rhombohedral Sb$_{2}$Se$_{3}$ by r2SCAN+rVV10 → volume per atom 27 Å^3/atom; vs observed: Sb2Se3 (Pnma): volume 27.09 Å³/atom (diffraction)
Bi$_{2}$Cr$_{4}$V$_{3}$Te$_{6}$ [P$\bar{3}$m1] by r2SCAN+rVV10 → volume per atom 24 Å^3/atom
DyNiPtO$_{4}$ [P2$_{1}$/c] by r2SCAN+U → volume per atom 11 Å^3/atom
Zr$_{3}$Ta$_{3}$Si$_{2}$B [P$\bar{6}$2m] by r2SCAN meta-GGA → volume per atom 17 Å^3/atom
NiB$_{3}$ [Pnma] by r2SCAN meta-GGA → volume per atom 8 Å^3/atom
Y$_{3}$Ni$_{6}$N [Cm] by r2SCAN meta-GGA → volume per atom 15 Å^3/atom
Mg$_{3}$Sb$_{2}$As$_{4}$ [C2/c] by r2SCAN+rVV10 → volume per atom 28 Å^3/atom
RbZnSb [P4/nmm] by r2SCAN+rVV10 → volume per atom 30 Å^3/atom
Ba$_{3}$Zn$_{3}$N$_{4}$ [P4/mmm] by r2SCAN meta-GGA → volume per atom 20 Å^3/atom
Pr$_{3}$Lu$_{3}$CrSbTe [P$\bar{6}$] by r2SCAN meta-GGA → volume per atom 29 Å^3/atom
AgMg$_{2}$Ga$_{2}$NOF$_{12}$ [Cm] by r2SCAN meta-GGA → volume per atom 14 Å^3/atom
AlNb$_{2}$N$_{3}$ [P6$_{3}$/mmc] by r2SCAN meta-GGA → volume per atom 10 Å^3/atom
B$_{3}$AsO$_{6}$ [R3] by r2SCAN meta-GGA → volume per atom 12 Å^3/atom
Na4UO2(CO3)3 [Cc] by HSE06 hybrid DFT → volume per atom 13 Å^3/atom; vs observed: volume 12.68 Å³/atom (298 K, diffraction)
Fe4Ge3 [Cmcm] by r2SCAN meta-GGA → volume per atom 14 Å^3/atom
CoNi [P$\bar{6}$m2] by r2SCAN meta-GGA → volume per atom 11 Å^3/atom
InNbF8 [P422] by r2SCAN+rVV10 → volume per atom 12 Å^3/atom
Li$_{6}$SrLa$_{4}$V$_{8}$O$_{24}$ [P2] by r2SCAN meta-GGA → volume per atom 11 Å^3/atom
FeTlTe2 [P2_1/c] by r2SCAN+rVV10 → volume per atom 31 Å^3/atom
Sc$_{2}$VTe$_{5}$ [R$\bar{3}$m] by r2SCAN+rVV10 → volume per atom 29 Å^3/atom
Cu$_{2}$FeSc$_{3}$O$_{7}$ [R3m] by r2SCAN+U → volume per atom 12 Å^3/atom
Zn$_{3}$MoO$_{5}$ [P1] by r2SCAN meta-GGA → volume per atom 12 Å^3/atom
Y$_{3}$CuO$_{5}$ [C2/m] by r2SCAN meta-GGA → volume per atom 15 Å^3/atom
CoPdZrO$_{6}$ [P312] by r2SCAN meta-GGA → volume per atom 11 Å^3/atom
InZr2TiN5 [Pnma] by r2SCAN meta-GGA → volume per atom 14 Å^3/atom
Mo$_{2}$OF$_{4}$ [Cc] by r2SCAN+U → volume per atom 13 Å^3/atom
MoTcBr$_{7}$ [P2/c] by r2SCAN+rVV10 → volume per atom 29 Å^3/atom
Bi$_{2}$CuCoO$_{6}$ [P2$_{1}$/c] by r2SCAN+U+rVV10 → volume per atom 11 Å^3/atom
Zr$_{5}$Ge$_{3}$ [I4/mcm] by r2SCAN meta-GGA → volume per atom 20 Å^3/atom
ScVIr5SnB2 [Pmc21] by r2SCAN meta-GGA → volume per atom 14 Å^3/atom
DyMnCo$_{4}$ [P6$_{3}$mc] by r2SCAN meta-GGA → volume per atom 14 Å^3/atom
CuFeInO$_{4}$ [P2$_{1}$/m] by r2SCAN+U → volume per atom 12 Å^3/atom